{"formula": "Ca2MnNiO6", "sg": "P4/mmm, no. 123", "xc": "PBEsol", "calculated band gap [eV]": 0.00}
{"formula": "CdPbSeTe", "sg": "P3m1, no. 156", "xc": "PBE", "calculated band gap [eV]": 0.62}
{"formula": "InGaAlN3", "sg": "P3m1, no. 156", "xc": "GW (G0W0 from PBE)", "calculated band gap [eV]": 1.72}
{"formula": "ZnNi2O4", "sg": "Fd-3m", "case": "+3.6% biaxial strain in the (111) plane", "xc": "PBE", "calculated band gap [eV]": 0.00}
{"formula": "InGaZnO4", "sg": "R3m, no. 160", "xc": "PBE", "calculated band gap [eV]": 1.21, "experimental value": "InGaZnO4 (R-3m): band gap 3.5 eV (single crystal)"}
{"formula": "LiBaLaTeO6", "sg": "F-43m, no. 216", "case": "at 4 GPa", "xc": "PBE", "calculated band gap [eV]": 3.24}
{"formula": "MgZn2O3", "sg": "Cm", "xc": "PBE", "calculated band gap [eV]": 1.78, "experimental value": "MgZn2O3 (alloy, P63mc): band gap 3.99 eV (film, optical transmission)"}
{"formula": "HgZnTe2", "sg": "P-4m2", "xc": "mBJ", "calculated band gap [eV]": 0.91}
{"formula": "CaLuAl4Ge4", "sg": "P2/m", "xc": "PBE", "calculated band gap [eV]": 0.00}
{"formula": "WSnO4", "sg": "Pnna, no. 52", "case": "+2% biaxial strain in the (100) plane", "xc": "PBEsol", "calculated band gap [eV]": 0.95, "experimental value": "unstrained WSnO4 (α (orthorhombic), Pnna): band gap 1.7 eV (indirect, approximate)"}
{"formula": "In3NSb2", "sg": "Immm, no. 71", "xc": "r2SCAN+rVV10", "calculated band gap [eV]": 0.00}
{"formula": "H4FeNiO4", "sg": "P2/m, no. 10", "xc": "LDA", "calculated band gap [eV]": 0.00}
{"formula": "K3ClI2", "sg": "P-3m1", "xc": "GW (G0W0 from PBE)", "calculated band gap [eV]": 6.03}
{"formula": "Ti4Co7Ge6", "sg": "Im-3m, no. 229", "case": "+6.75% shear strain between [110] and [001]", "xc": "PBEsol", "calculated band gap [eV]": 0.00}
{"formula": "PbSi5", "sg": "C2/m", "xc": "PBE", "remark": "doubtful: so small a gap may close between the k-points", "calculated band gap [eV]": 0.03}
{"formula": "In3Pb", "sg": "Cmmm, no. 65", "xc": "r2SCAN", "calculated band gap [eV]": 0.00}
{"formula": "cubic GaP", "xc": "HSE06@PBE", "calculated band gap [eV]": 2.25, "experimental value": "band gap 2.24 eV (sphalerite, 298 K)"}
{"formula": "anatase HfO2", "sg": "I4_1/amd, no. 141", "xc": "B3LYP", "calculated band gap [eV]": 6.32, "experimental value": "HfO2 (phase not stated): band gap 5.8 eV (approximate)"}
{"formula": "cubic perovskite CsPbCl3", "case": "-0.8% biaxial strain in the (111) plane", "xc": "PBE", "calculated band gap [eV]": 1.91}
{"formula": "W3ReSe8", "sg": "P-6m2, no. 187", "case": "at 6 GPa", "xc": "LDA", "calculated band gap [eV]": 0.00}
{"formula": "InH2F", "sg": "P4/mmm, no. 123", "case": "+1.5% uniaxial strain along [001]", "xc": "r2SCAN", "calculated band gap [eV]": 0.00}
{"formula": "GaVO4", "sg": "Cmmm, no. 65", "xc": "GW (G0W0 from PBEsol)", "calculated band gap [eV]": 1.60}
{"formula": "Cu2PBr", "sg": "P-6m2", "case": "at 6 GPa", "xc": "LDA", "calculated band gap [eV]": 0.00}
{"formula": "W3MoS8", "sg": "P-6m2", "xc": "HSE06@PBE", "calculated band gap [eV]": 1.30, "experimental value": "Mo0.25W0.75S2 (alloy, P63/mmc): optical gap 1.9 eV (1 layer, reflectance contrast at room temperature)"}